| compound | space group | case | functional | static εr | lab value |
|---|---|---|---|---|---|
| Mg5 S4 Te1 | I4̄m2, no. 119 | (001) plane strained biaxially by +2% | DFT (r2SCAN) | 6.8 | - |
| rock-salt BaO | Fm-3m | +1.2% biaxial strain in the (001) plane | DFT (r2SCAN) | 91.9 | unstrained BaO (Fm-3m): static permittivity = 34 (dielectric measurement up to radio frequencies) |